Compound	Space group	Functional	Theoretical band gap [eV]	expt.
CeNF	P4/nmm	HSE06	2.49	-
Ba3Au2O6	Pmmm	DD-r2SCANH with spin-orbit coupling	4.09	-
2H beta-gallium(II) selenide	-	DD-r2SCANH with spin-orbit coupling	2.23	band gap 2.0 eV
Sr2MgF6	P-3m1	HSE06	9.41	-